Relaxed structures from a DFT study of interstitial F in La2O3 (Ia-3)

They can include metastable forms and reference structures, such as a clean host or a free molecule. Learned potentials proposed many of the starting structures, and made any amorphous part.

A periodic cell (FLa64O96, charge +1), relaxed in r2SCAN with forces of up to 0.34 eV/Å left:
161
Lattice="-11.3787 -11.3787 0 -11.3787 0 -11.3787 0 -11.3787 -11.3787" pbc="T T T"
O -12.961 -12.832 -21.592
O -15.91 -15.475 -21.293
O -18.536 -18.215 -21.185
La -14.552 -17.06 -19.915
La -13.898 -11.374 -19.907
La -17.07 -14.22 -19.581
La -11.382 -8.533 -19.581
O -9.92 -10.22 -18.653
O -18.528 -15.909 -18.641
O -15.61 -12.533 -18.645
O -18.235 -21.169 -18.522
O -15.911 -18.636 -18.518
O -12.542 -12.959 -18.522
O -21.175 -18.532 -18.22
O -15.485 -15.598 -18.221
O -12.964 -9.906 -18.221
La -14.234 -19.572 -17.061
La -17.064 -17.07 -17.07
La -19.908 -14.545 -17.06
La -14.235 -13.884 -17.061
La -11.381 -11.372 -17.07
La -5.699 -11.376 -17.056
La -8.536 -8.859 -17.067
La -11.381 -5.696 -17.051
O -15.49 -21.288 -15.91
O -18.654 -18.529 -15.908
O -12.967 -15.599 -15.902
O -9.799 -12.843 -15.908
O -15.462 -9.911 -15.895
O -12.547 -18.648 -15.599
O -18.236 -15.48 -15.599
O -15.921 -12.951 -15.591
O -10.212 -9.792 -15.604
O -12.544 -7.26 -15.607
O -15.607 -18.219 -15.473
O -21.295 -15.908 -15.479
O -9.924 -15.906 -15.487
O -12.849 -12.52 -15.468
O -7.157 -10.221 -15.48
La -11.382 -14.222 -14.564
La -17.072 -19.912 -14.55
La -19.601 -17.087 -14.225
La -13.889 -17.074 -14.229
La -8.858 -11.383 -14.238
La -3.176 -11.372 -14.223
La -14.521 -11.329 -14.238
La -13.905 -5.678 -14.216
La -11.38 -19.911 -13.891
La -17.141 -14.257 -13.945
La -5.69 -14.215 -13.897
La -11.373 -8.498 -13.915
O -12.844 -21.588 -12.962
O -9.92 -18.214 -12.955
O -15.607 -15.903 -12.954
O -18.53 -12.543 -12.968
O -7.163 -12.536 -12.961
O -12.797 -10.151 -13.01
O -9.912 -6.842 -12.95
O -12.542 -15.476 -12.826
O -21.595 -12.955 -12.84
O -10.242 -12.951 -12.841
O -15.93 -9.783 -12.842
O -4.532 -9.789 -12.842
O -6.857 -7.277 -12.835
O -12.541 -4.098 -12.84
O -18.662 -15.607 -12.561
O -15.601 -12.917 -12.646
O -12.958 -18.516 -12.525
O -7.28 -15.593 -12.539
O -4.109 -12.832 -12.538
O -9.798 -9.926 -12.52
O -12.974 -7.143 -12.53
O -14.665 -12.262 -11.731
La -11.378 -22.746 -11.374
La -8.534 -19.577 -11.389
La -11.36 -17.074 -11.372
La -14.238 -14.658 -11.383
La -19.911 -13.881 -11.378
La -8.533 -13.888 -11.38
La -5.692 -11.372 -11.38
La -11.335 -11.323 -11.448
La -14.236 -8.869 -11.382
La -2.849 -8.858 -11.375
La -8.535 -8.198 -11.366
La -11.389 -5.681 -11.372
La -5.711 -5.702 -11.377
La -14.223 -3.16 -11.376
La -17.075 -11.336 -11.327
O -9.779 -15.607 -10.185
O -18.645 -9.913 -10.225
O -7.284 -9.914 -10.215
O -15.48 -7.141 -10.224
O -4.11 -7.14 -10.215
O -9.791 -4.223 -10.221
F -12.848 -12.893 -10.113
O -10.217 -18.651 -9.915
O -15.907 -15.485 -9.924
O -6.863 -12.959 -9.915
O -18.207 -12.947 -9.914
O -12.556 -9.864 -9.928
O -1.165 -9.787 -9.912
O -10.236 -7.287 -9.912
O -12.84 -15.851 -9.789
O -9.943 -12.534 -9.803
O -4.232 -10.215 -9.792
O -7.161 -6.848 -9.794
O -12.844 -4.52 -9.791
O -9.909 -1.157 -9.793
O -15.624 -10.148 -9.712
La -5.692 -8.537 -8.859
La -11.381 -2.84 -8.861
La -11.284 -14.268 -8.791
La -17.08 -8.501 -8.838
La -8.839 -17.094 -8.523
La -19.585 -11.373 -8.527
La -8.21 -11.375 -8.532
La -13.94 -11.323 -8.477
La -8.874 -5.685 -8.534
La -3.18 -5.69 -8.517
La -11.386 -8.536 -8.21
La -5.694 -2.841 -8.197
O -15.604 -12.523 -7.272
O -9.931 -10.217 -7.278
O -12.846 -6.86 -7.278
O -1.464 -6.833 -7.275
O -7.155 -4.525 -7.282
O -12.545 -12.953 -7.181
O -6.857 -9.792 -7.154
O -4.527 -7.268 -7.154
O -10.223 -4.108 -7.153
O -10.199 -15.489 -7.134
O -13.003 -9.923 -6.859
O -9.812 -7.159 -6.859
O -4.111 -4.221 -6.851
O -7.273 -1.464 -6.85
O -7.279 -12.838 -6.844
La -14.221 -13.894 -5.688
La -11.378 -11.378 -5.683
La -5.693 -11.369 -5.685
La -8.542 -8.86 -5.691
La -2.848 -8.195 -5.688
La -11.387 -5.689 -5.698
La -5.697 -5.687 -5.687
La -8.536 -3.176 -5.692
O -9.797 -12.838 -4.537
O -7.285 -7.145 -4.535
O -1.583 -4.22 -4.531
O -10.23 -9.793 -4.229
O -6.852 -4.099 -4.229
O -4.526 -1.584 -4.23
O -12.841 -12.534 -4.112
O -7.156 -10.209 -4.11
O -4.232 -6.841 -4.106
La -11.378 -14.217 -3.168
La -5.699 -8.522 -3.176
La -8.86 -11.374 -2.844
La -8.208 -5.678 -2.848
O -4.229 -4.516 -1.586
O -6.855 -7.265 -1.47
O -9.79 -9.908 -1.166
La -5.685 -5.68 -0.008

A periodic cell (FLa32O48, charge +1), relaxed in r2SCAN with forces of up to 0.18 eV/Å left:
81
Lattice="0 0 -11.3787 0 11.3787 0 11.3787 0 0" pbc="T T T"
La 11.369 5.679 -11.374
F 4.119 1.411 -10.392
O 7.308 4.25 -10.258
O 1.604 7.118 -10.211
O 9.79 9.9 -10.235
O 10.205 1.555 -9.929
O 1.151 4.068 -9.926
O 4.244 4.539 -9.91
O 6.844 7.291 -9.943
O 4.517 9.839 -9.92
O 7.135 1.138 -9.83
O 9.922 6.847 -9.803
O 1.476 10.216 -9.785
La 5.8 2.939 -8.948
La 0.007 8.51 -8.868
La 2.52 5.606 -8.531
La 8.225 5.715 -8.546
La 3.099 11.341 -8.511
La 8.849 11.346 -8.538
La 11.363 2.793 -8.197
La 5.667 8.516 -8.223
O 3.708 2.428 -7.892
O 9.89 4.494 -7.304
O 4.214 6.821 -7.303
O 7.12 10.194 -7.273
O 1.385 1.016 -7.231
O 6.839 4.088 -7.207
O 1.157 7.231 -7.175
O 10.191 9.747 -7.162
O 4.624 1.53 -7.143
O 9.759 1.434 -6.864
O 7.256 7.133 -6.868
O 4.042 9.919 -6.881
O 1.494 4.193 -6.817
La 8.523 3.151 -5.709
La 5.67 5.669 -5.719
La 11.339 5.672 -5.709
La 2.816 8.179 -5.711
La 8.529 8.82 -5.704
La 11.337 11.334 -5.669
La 2.759 2.523 -5.642
La 5.7 11.293 -5.643
O 7.259 1.417 -4.56
O 4.077 4.202 -4.555
O 9.765 7.124 -4.526
O 1.573 9.884 -4.524
O 4.517 7.256 -4.26
O 6.823 9.781 -4.25
O 1.117 1.553 -4.203
O 10.196 4.064 -4.239
O 4.209 1.129 -4.121
O 7.129 4.498 -4.138
O 1.448 6.822 -4.128
O 9.886 10.16 -4.089
La 5.676 2.814 -3.199
La 11.376 8.5 -3.174
La 3.169 5.689 -2.881
La 8.847 5.655 -2.86
La 8.222 11.368 -2.875
La 2.508 11.347 -2.847
La 5.67 8.497 -2.551
La 11.362 2.832 -2.526
O 9.919 1.141 -1.601
O 1.468 4.521 -1.587
O 7.15 6.851 -1.631
O 4.248 10.2 -1.591
O 6.843 1.548 -1.481
O 4.516 4.091 -1.509
O 10.218 7.237 -1.468
O 1.168 9.763 -1.452
O 9.794 4.202 -1.169
O 4.096 7.147 -1.194
O 7.295 9.893 -1.193
O 1.613 1.453 -1.139
La 2.799 3.25 -0.068
La 5.69 5.704 -0.059
La 5.79 11.273 -0.063
La 8.547 2.49 -0.029
La 8.549 8.179 -0.024
La 2.854 8.842 0.001
La 11.374 11.356 -0.013

A periodic cell (FLa32O48, charge +1), relaxed in HSE06 with forces of up to 0.51 eV/Å left:
81
Lattice="0 0 -11.3787 0 11.3787 0 11.3787 0 0" pbc="T T T"
La 2.879 3.163 -11.353
La 5.717 5.676 -11.36
La 8.56 8.183 -11.365
La 0.058 11.374 -11.361
La 5.739 11.362 -11.373
La 8.568 2.488 -11.342
La 0.036 5.674 -11.324
La 2.898 8.827 -11.343
O 4.15 1.447 -10.219
O 7.307 4.205 -10.205
O 1.629 7.125 -10.193
O 9.829 9.895 -10.226
O 10.255 1.535 -9.873
O 1.19 4.074 -9.86
O 6.882 7.256 -9.897
O 4.575 9.774 -9.909
O 7.197 1.119 -9.798
O 4.26 4.509 -9.774
O 9.949 6.84 -9.778
O 1.505 10.195 -9.78
La 5.743 2.838 -8.869
La 0.051 8.49 -8.866
La 8.873 11.283 -8.615
La 2.557 5.674 -8.508
La 8.232 5.676 -8.513
La 3.231 11.353 -8.54
La 5.72 8.514 -8.189
La 0.048 2.845 -8.132
O 1.54 1.12 -7.254
O 7.192 10.193 -7.277
O 9.936 4.537 -7.245
O 4.257 6.842 -7.244
O 10.249 9.747 -7.169
O 4.586 1.59 -7.149
O 6.848 4.12 -7.139
O 1.202 7.273 -7.126
O 9.695 1.367 -6.895
O 1.647 4.21 -6.821
O 7.301 7.141 -6.826
O 4.15 9.909 -6.833
O 10.512 1.972 -5.842
La 2.979 2.521 -5.753
La 0.086 11.181 -5.751
La 0.032 5.688 -5.654
La 5.712 5.698 -5.67
La 2.897 8.185 -5.669
La 8.558 8.837 -5.673
La 5.745 11.364 -5.684
La 8.508 3.259 -5.593
O 7.289 1.475 -4.507
O 4.135 4.209 -4.522
O 9.835 7.163 -4.497
O 1.651 9.935 -4.483
F 1.264 1.583 -4.18
O 4.559 7.262 -4.202
O 6.898 9.796 -4.219
O 4.231 1.154 -4.108
O 10.265 4.2 -4.112
O 7.176 4.537 -4.06
O 1.501 6.858 -4.078
O 9.988 10.2 -4.121
La 5.706 2.83 -3.143
La 0.042 8.513 -3.133
La 8.255 0.003 -2.845
La 3.207 5.678 -2.819
La 8.907 5.717 -2.803
La 2.617 11.312 -2.759
La 5.744 8.514 -2.5
La 11.348 2.903 -2.431
O 9.958 1.169 -1.556
O 4.271 10.193 -1.57
O 6.893 1.57 -1.451
O 1.48 4.518 -1.544
O 7.181 6.851 -1.549
O 4.547 4.091 -1.443
O 10.261 7.259 -1.43
O 1.232 9.78 -1.433
O 1.624 1.45 -1.192
O 7.322 9.911 -1.162
O 9.847 4.203 -1.116
O 4.145 7.136 -1.15

A periodic cell (FLa32O48, net moment 1 μB), relaxed in HSE06:
81
Lattice="0 0 -11.3787 0 11.3787 0 11.3787 0 0" pbc="T T T"
La 0.056 0.001 -11.368
La 8.572 2.492 -11.359
La 2.857 3.155 -11.353
La 5.714 5.665 -11.359
La 8.566 8.176 -11.359
La 5.727 11.363 -11.373
La 0.029 5.663 -11.329
La 2.886 8.818 -11.344
O 9.867 9.872 -10.258
O 4.134 1.439 -10.219
O 7.308 4.205 -10.21
O 1.617 7.125 -10.196
O 10.262 1.549 -9.933
O 1.177 4.074 -9.869
O 6.876 7.246 -9.893
O 4.568 9.764 -9.908
O 7.165 1.139 -9.823
O 4.255 4.508 -9.776
O 9.945 6.833 -9.775
O 1.509 10.189 -9.785
La 5.741 2.839 -8.868
La 0.039 8.506 -8.861
La 8.842 11.297 -8.618
La 2.538 5.658 -8.506
La 8.228 5.666 -8.504
La 3.22 11.347 -8.535
La 5.71 8.496 -8.184
La 11.374 2.799 -8.078
O 1.542 1.105 -7.254
O 7.163 10.167 -7.276
O 4.583 1.583 -7.154
O 9.941 4.559 -7.241
O 4.25 6.828 -7.239
O 10.24 9.765 -7.161
O 9.597 1.36 -7.061
O 6.866 4.098 -7.147
O 1.203 7.274 -7.128
O 1.662 4.213 -6.822
O 7.301 7.13 -6.823
O 4.144 9.902 -6.834
La 2.967 2.515 -5.758
La 0.034 5.685 -5.653
La 5.735 5.665 -5.675
La 2.884 8.194 -5.668
La 8.56 8.843 -5.685
La 11.361 11.315 -5.736
La 5.748 11.36 -5.685
La 8.614 3.161 -5.619
O 10.783 2.199 -5.504
O 7.299 1.449 -4.499
O 4.137 4.199 -4.528
O 9.836 7.188 -4.514
O 1.624 9.954 -4.491
O 4.561 7.25 -4.202
O 6.887 9.781 -4.216
O 4.265 1.136 -4.115
F 1.411 1.59 -4.094
O 10.271 4.301 -4.062
O 7.184 4.517 -4.07
O 1.507 6.864 -4.081
O 9.953 10.207 -4.105
La 5.725 2.825 -3.162
La 0.038 8.534 -3.159
La 3.207 5.671 -2.826
La 8.895 5.726 -2.818
La 2.625 11.294 -2.769
La 8.241 11.369 -2.838
La 11.335 2.896 -2.479
La 5.735 8.505 -2.5
O 9.956 1.17 -1.587
O 1.474 4.508 -1.56
O 4.275 10.174 -1.565
O 6.885 1.564 -1.456
O 7.162 6.853 -1.543
O 4.543 4.085 -1.448
O 10.255 7.266 -1.437
O 1.239 9.77 -1.443
O 1.627 1.442 -1.189
O 9.841 4.201 -1.125
O 4.135 7.122 -1.149
O 7.314 9.902 -1.149

A periodic cell (FLa32O48, charge -1), relaxed in HSE06:
81
Lattice="0 0 -11.3787 0 11.3787 0 11.3787 0 0" pbc="T T T"
La 0.088 0.089 -11.297
La 2.785 3.124 -11.32
O 4.243 1.481 -10.272
O 7.267 4.236 -10.223
O 1.58 7.157 -10.235
O 9.814 9.936 -10.217
F 1.519 1.519 -9.865
O 10.104 1.611 -9.906
O 1.113 4.242 -9.904
O 6.837 7.283 -9.923
O 4.521 9.81 -9.924
O 7.157 1.15 -9.804
O 4.207 4.519 -9.793
O 9.895 6.861 -9.813
O 1.477 10.104 -9.772
La 5.698 2.837 -8.886
La 11.37 8.527 -8.87
La 3.127 0.066 -8.598
La 8.859 0.004 -8.544
La 2.498 5.7 -8.546
La 8.201 5.693 -8.54
La 0.066 2.787 -8.257
La 5.667 8.55 -8.207
O 9.92 4.534 -7.291
O 4.227 6.859 -7.271
O 7.14 10.216 -7.278
O 4.52 1.592 -7.175
O 6.859 4.112 -7.158
O 1.48 1.112 -7.141
O 1.16 7.268 -7.148
O 10.205 9.788 -7.148
O 9.81 1.461 -6.863
O 1.592 4.21 -6.865
O 7.268 7.155 -6.853
O 4.095 9.92 -6.85
La 5.676 0 -5.708
La 11.372 0 -5.678
La 2.838 2.499 -5.687
La 8.551 3.179 -5.717
La 5.687 5.687 -5.698
La 11.377 5.676 -5.709
La 2.844 8.202 -5.691
La 8.53 8.864 -5.694
O 7.283 1.462 -4.548
O 4.112 4.227 -4.526
O 9.797 7.148 -4.54
O 1.57 9.894 -4.524
O 1.149 1.583 -4.228
O 10.218 4.107 -4.243
O 4.532 7.268 -4.23
O 6.844 9.796 -4.237
O 4.235 1.161 -4.117
O 7.154 4.532 -4.116
O 1.462 6.835 -4.101
O 9.906 10.196 -4.091
La 5.692 2.844 -3.182
La 0.004 8.533 -3.169
La 8.864 5.69 -2.855
La 2.511 11.369 -2.859
La 8.212 0.003 -2.849
La 3.18 5.667 -2.833
La 0.004 2.839 -2.523
La 5.689 8.53 -2.519
O 9.934 1.166 -1.571
O 1.46 4.521 -1.575
O 7.147 6.844 -1.588
O 4.234 10.206 -1.597
O 6.861 1.574 -1.488
O 4.534 4.095 -1.464
O 10.196 7.291 -1.477
O 1.166 9.813 -1.449
O 1.612 1.477 -1.282
O 9.787 4.237 -1.179
O 4.106 7.141 -1.167
O 7.29 9.906 -1.188
La 8.529 2.515 -0.015
La -0.001 5.705 -0.011
La 5.675 5.676 -0.006
La 8.533 8.216 -0.003
La 2.839 8.86 -0.001
La 5.705 11.373 -0.007

A periodic cell (FLa32O48, net moment 1 μB), relaxed in HSE06:
81
Lattice="0 0 -11.3787 0 11.3787 0 11.3787 0 0" pbc="T T T"
La 0.033 0.075 -11.354
La 2.782 3.124 -11.318
O 4.24 1.488 -10.263
O 7.256 4.237 -10.23
O 1.574 7.329 -10.192
O 9.809 9.928 -10.192
F 1.499 1.4 -9.883
O 10.106 1.61 -9.92
O 1.132 4.283 -9.912
O 6.829 7.28 -9.932
O 4.531 9.834 -9.947
O 7.158 1.167 -9.81
O 4.198 4.533 -9.784
O 9.878 6.834 -9.816
O 1.491 9.911 -9.723
La 5.697 2.852 -8.89
La 11.225 8.465 -8.777
La 3.184 0.07 -8.564
La 8.845 0.022 -8.541
La 2.511 5.697 -8.498
La 8.183 5.675 -8.534
La 0.066 2.779 -8.268
La 5.671 8.546 -8.212
O 9.927 4.531 -7.295
O 4.219 6.857 -7.265
O 7.135 10.217 -7.279
O 1.492 1.104 -7.155
O 4.516 1.571 -7.194
O 6.854 4.108 -7.156
O 1.135 7.246 -7.135
O 10.18 9.798 -7.133
O 9.822 1.47 -6.876
O 1.611 4.208 -6.878
O 7.268 7.159 -6.861
O 4.104 9.921 -6.856
La 5.684 0.001 -5.703
La 11.373 0.01 -5.678
La 2.844 2.499 -5.69
La 8.55 3.178 -5.72
La 5.69 5.688 -5.694
La 11.377 5.658 -5.693
La 2.837 8.209 -5.688
La 8.516 8.865 -5.681
O 7.286 1.463 -4.551
O 4.111 4.231 -4.531
O 9.796 7.147 -4.542
O 1.571 9.905 -4.527
O 1.153 1.596 -4.235
O 10.207 4.103 -4.235
O 4.53 7.273 -4.233
O 6.849 9.802 -4.236
O 4.238 1.172 -4.128
O 7.154 4.536 -4.115
O 1.461 6.842 -4.1
O 9.907 10.203 -4.091
La 5.692 2.85 -3.184
La 0.002 8.541 -3.178
La 2.515 0.015 -2.877
La 8.215 0.009 -2.854
La 8.858 5.694 -2.869
La 3.173 5.664 -2.847
La 0.011 2.846 -2.531
La 5.716 8.528 -2.548
O 9.952 1.155 -1.553
O 1.446 4.536 -1.572
O 7.146 6.846 -1.593
O 4.26 10.217 -1.628
O 6.877 1.589 -1.492
O 4.515 4.091 -1.461
O 10.199 7.292 -1.477
O 1.188 9.833 -1.453
O 1.594 1.483 -1.285
O 9.807 4.257 -1.16
O 4.097 7.145 -1.172
O 7.297 9.911 -1.193
La 2.936 8.893 -0.104
La 5.724 0.021 -0.017
La 8.524 2.528 -0.007
La 5.671 5.668 -0.008
La 11.339 5.7 -0.046
La 8.518 8.214 -0.014

A periodic cell (FLa32O48, charge +1), relaxed in DD-RSH-CAM with forces of up to 0.11 eV/Å left:
81
Lattice="0 0 -11.3787 0 11.3787 0 11.3787 0 0" pbc="T T T"
La 2.88 3.168 -11.352
La 5.723 5.676 -11.359
La 8.559 8.174 -11.364
La 0.056 11.373 -11.359
La 5.737 11.362 -11.372
La 8.567 2.482 -11.345
La 0.036 5.677 -11.325
La 2.895 8.832 -11.343
O 4.153 1.447 -10.215
O 7.307 4.202 -10.201
O 1.625 7.126 -10.187
O 9.827 9.893 -10.221
O 10.25 1.534 -9.875
O 1.191 4.08 -9.859
O 6.885 7.254 -9.895
O 4.57 9.775 -9.908
O 7.196 1.12 -9.802
O 4.26 4.509 -9.779
O 9.952 6.842 -9.779
O 1.506 10.193 -9.783
La 5.741 2.841 -8.873
La 0.051 8.493 -8.87
La 8.878 11.285 -8.618
La 2.553 5.672 -8.504
La 8.226 5.675 -8.51
La 3.233 11.354 -8.539
La 5.722 8.515 -8.181
La 0.051 2.845 -8.128
O 7.194 10.191 -7.275
O 1.541 1.119 -7.248
O 9.938 4.535 -7.241
O 4.257 6.845 -7.239
O 10.252 9.756 -7.162
O 4.582 1.591 -7.147
O 6.854 4.122 -7.139
O 1.204 7.271 -7.127
O 9.698 1.382 -6.905
O 1.644 4.209 -6.824
O 7.3 7.142 -6.826
O 4.152 9.909 -6.836
O 10.5 1.957 -5.873
La 2.978 2.514 -5.751
La 0.033 5.688 -5.652
La 5.714 5.696 -5.673
La 2.898 8.179 -5.669
La 8.556 8.843 -5.672
La 0.083 11.182 -5.748
La 5.746 11.361 -5.682
La 8.514 3.26 -5.591
O 7.287 1.474 -4.504
O 4.142 4.207 -4.521
O 9.836 7.162 -4.495
O 1.644 9.939 -4.484
F 1.269 1.587 -4.177
O 4.559 7.258 -4.201
O 6.899 9.797 -4.218
O 4.231 1.157 -4.112
O 10.265 4.2 -4.111
O 7.181 4.533 -4.066
O 1.502 6.863 -4.081
O 9.985 10.196 -4.121
La 5.708 2.83 -3.151
La 0.041 8.514 -3.14
La 8.246 0.001 -2.843
La 3.213 5.679 -2.821
La 8.914 5.715 -2.804
La 2.611 11.312 -2.76
La 5.74 8.514 -2.492
La 11.349 2.903 -2.425
O 9.956 1.169 -1.554
O 4.265 10.195 -1.569
O 6.892 1.565 -1.451
O 1.483 4.516 -1.538
O 7.181 6.854 -1.549
O 4.545 4.096 -1.444
O 10.257 7.257 -1.434
O 1.232 9.783 -1.434
O 1.62 1.448 -1.191
O 4.149 7.135 -1.15
O 7.317 9.908 -1.163
O 9.856 4.199 -1.118

A periodic cell (FLa32O48, net moment 1 μB), relaxed in DD-RSH-CAM:
81
Lattice="0 0 -11.3787 0 11.3787 0 11.3787 0 0" pbc="T T T"
La 0.048 0 -11.362
La 8.569 2.484 -11.361
La 2.858 3.163 -11.352
La 5.717 5.667 -11.36
La 8.563 8.176 -11.357
La 5.724 11.365 -11.372
La 0.033 5.667 -11.33
La 2.879 8.825 -11.347
O 9.87 9.869 -10.254
O 4.136 1.442 -10.215
O 7.305 4.204 -10.207
O 1.614 7.128 -10.19
O 10.255 1.548 -9.941
O 1.182 4.082 -9.871
O 6.878 7.244 -9.892
O 4.561 9.766 -9.911
O 7.163 1.143 -9.827
O 4.255 4.507 -9.781
O 9.948 6.838 -9.779
O 1.509 10.191 -9.786
La 5.739 2.84 -8.871
La 0.04 8.508 -8.865
La 8.842 11.305 -8.61
La 2.532 5.655 -8.503
La 8.227 5.666 -8.505
La 3.225 11.348 -8.534
La 5.709 8.498 -8.181
La 11.37 2.791 -8.079
O 1.543 1.103 -7.252
O 7.161 10.163 -7.272
O 6.872 4.101 -7.15
O 9.94 4.553 -7.236
O 4.251 6.833 -7.238
O 10.241 9.77 -7.155
O 9.614 1.368 -7.072
O 4.578 1.584 -7.149
O 1.207 7.27 -7.127
O 1.656 4.209 -6.826
O 7.297 7.13 -6.827
O 4.145 9.899 -6.837
La 2.963 2.509 -5.757
La 0.034 5.681 -5.653
La 5.734 5.661 -5.676
La 2.886 8.185 -5.669
La 8.558 8.848 -5.684
La 11.36 11.306 -5.744
La 5.746 11.355 -5.684
La 8.617 3.159 -5.627
O 10.814 2.209 -5.504
O 7.298 1.446 -4.498
O 4.143 4.195 -4.525
O 9.835 7.183 -4.513
O 1.616 9.956 -4.489
O 4.561 7.247 -4.2
O 6.888 9.781 -4.214
O 4.263 1.14 -4.119
F 1.411 1.601 -4.088
O 10.274 4.293 -4.062
O 7.189 4.51 -4.078
O 1.507 6.866 -4.085
O 9.953 10.202 -4.109
La 5.727 2.825 -3.168
La 0.036 8.529 -3.163
La 3.216 5.672 -2.828
La 8.906 5.721 -2.82
La 2.616 11.298 -2.767
La 8.237 11.367 -2.838
La 11.338 2.901 -2.461
La 5.734 8.503 -2.49
O 9.953 1.171 -1.586
O 1.48 4.508 -1.554
O 4.269 10.177 -1.565
O 6.884 1.557 -1.459
O 7.165 6.855 -1.543
O 4.543 4.09 -1.449
O 10.246 7.266 -1.437
O 1.236 9.775 -1.446
O 1.621 1.443 -1.186
O 7.307 9.904 -1.15
O 9.849 4.198 -1.124
O 4.137 7.124 -1.15

A periodic cell (FLa32O48, charge -1), relaxed in DD-RSH-CAM:
81
Lattice="0 0 -11.3787 0 11.3787 0 11.3787 0 0" pbc="T T T"
La 0.093 0.095 -11.293
La 2.782 3.124 -11.317
O 4.242 1.48 -10.268
O 7.263 4.235 -10.221
O 1.577 7.157 -10.232
O 9.818 9.936 -10.213
F 1.518 1.518 -9.866
O 10.103 1.607 -9.906
O 1.117 4.241 -9.905
O 6.839 7.28 -9.923
O 4.518 9.814 -9.925
O 7.157 1.153 -9.806
O 4.207 4.516 -9.796
O 9.896 6.863 -9.817
O 1.476 10.103 -9.776
La 5.697 2.838 -8.891
La 11.37 8.528 -8.874
La 3.126 0.069 -8.602
La 8.863 0.004 -8.546
La 2.493 5.699 -8.547
La 8.197 5.694 -8.54
La 0.07 2.783 -8.258
La 5.666 8.551 -8.203
O 9.92 4.532 -7.289
O 4.227 6.862 -7.268
O 7.139 10.214 -7.275
O 4.517 1.589 -7.176
O 6.863 4.115 -7.157
O 1.479 1.116 -7.142
O 1.163 7.264 -7.149
O 10.203 9.793 -7.148
O 9.813 1.46 -6.867
O 1.59 4.209 -6.869
O 7.265 7.156 -6.855
O 4.097 9.919 -6.852
La 5.674 -0.001 -5.709
La 11.373 0.001 -5.679
La 2.838 2.494 -5.688
La 8.553 3.183 -5.717
La 5.688 5.688 -5.697
La 11.376 5.675 -5.711
La 2.843 8.198 -5.691
La 8.531 8.87 -5.695
O 7.28 1.462 -4.546
O 4.116 4.228 -4.523
O 9.8 7.148 -4.537
O 1.567 9.894 -4.522
O 1.152 1.581 -4.229
O 10.216 4.11 -4.243
O 4.529 7.266 -4.229
O 6.846 9.799 -4.237
O 4.234 1.163 -4.121
O 7.155 4.529 -4.119
O 1.462 6.838 -4.104
O 9.907 10.194 -4.094
La 5.692 2.843 -3.187
La 0.004 8.534 -3.173
La 8.869 5.69 -2.855
La 2.505 11.37 -2.857
La 8.208 0.003 -2.849
La 3.184 5.667 -2.832
La 0.004 2.838 -2.519
La 5.689 8.531 -2.513
O 9.935 1.17 -1.568
O 1.46 4.518 -1.572
O 7.147 6.847 -1.585
O 4.233 10.205 -1.594
O 6.863 1.571 -1.487
O 4.532 4.096 -1.465
O 10.194 7.287 -1.476
O 1.171 9.816 -1.448
O 1.609 1.477 -1.282
O 9.791 4.236 -1.181
O 4.109 7.14 -1.17
O 7.287 9.907 -1.19
La 8.531 2.51 -0.014
La 0.001 5.703 -0.01
La 5.673 5.674 -0.006
La 8.533 8.212 -0.004
La 2.839 8.864 -0.001
La 5.704 11.374 -0.006

A periodic cell (FLa32O48, net moment 1 μB), relaxed in DD-RSH-CAM:
81
Lattice="0 0 -11.3787 0 11.3787 0 11.3787 0 0" pbc="T T T"
La 2.78 3.118 -11.321
O 4.252 1.503 -10.252
O 7.248 4.24 -10.23
O 1.55 7.27 -10.189
O 9.839 9.919 -10.199
F 1.496 1.354 -9.888
O 10.099 1.605 -9.938
O 1.138 4.229 -9.924
O 6.829 7.286 -9.93
O 4.47 9.824 -9.935
O 7.156 1.159 -9.815
O 4.204 4.533 -9.799
O 9.869 6.827 -9.815
O 1.472 10.066 -9.651
La 5.711 2.866 -8.896
La 11.232 8.414 -8.803
La 8.861 0.008 -8.551
La 3.24 0.13 -8.53
La 2.495 5.713 -8.543
La 8.176 5.678 -8.533
La 0.077 2.77 -8.272
La 5.665 8.55 -8.201
O 9.922 4.53 -7.294
O 4.216 6.869 -7.267
O 7.14 10.218 -7.278
O 1.506 1.116 -7.154
O 4.534 1.598 -7.171
O 6.862 4.12 -7.157
O 1.13 7.246 -7.138
O 10.186 9.778 -7.142
O 9.831 1.456 -6.886
O 1.599 4.206 -6.885
O 7.261 7.162 -6.861
O 4.118 9.935 -6.842
La 5.696 0.003 -5.689
La 2.836 2.509 -5.673
La 8.555 3.179 -5.727
La 0.003 5.653 -5.701
La 5.686 5.691 -5.694
La 2.839 8.201 -5.692
La 8.521 8.871 -5.685
La 0.006 11.377 -5.686
O 7.29 1.463 -4.54
O 4.113 4.234 -4.523
O 9.804 7.15 -4.54
O 1.573 9.9 -4.516
O 1.151 1.588 -4.236
O 10.205 4.104 -4.246
O 4.528 7.274 -4.233
O 6.855 9.81 -4.228
O 4.237 1.173 -4.117
O 7.156 4.532 -4.123
O 1.466 6.844 -4.106
O 9.91 10.203 -4.095
La 5.693 2.852 -3.185
La 11.377 8.534 -3.184
La 2.512 0.004 -2.871
La 8.206 0.005 -2.855
La 8.868 5.695 -2.867
La 3.182 5.664 -2.85
La 0.013 2.865 -2.535
La 5.712 8.53 -2.54
O 9.947 1.167 -1.563
O 1.457 4.532 -1.578
O 7.145 6.852 -1.593
O 4.245 10.192 -1.611
O 6.868 1.575 -1.485
O 4.522 4.102 -1.463
O 10.198 7.287 -1.478
O 1.191 9.82 -1.423
O 1.583 1.483 -1.295
O 9.803 4.248 -1.181
O 4.093 7.161 -1.175
O 7.29 9.912 -1.186
La 2.904 8.838 -0.086
La 5.709 0.007 -0.014
La 0.004 0.116 -0.021
La 8.516 2.533 -0.012
La 5.669 5.676 -0.01
La 11.373 5.701 -0.034
La 8.518 8.203 -0.023
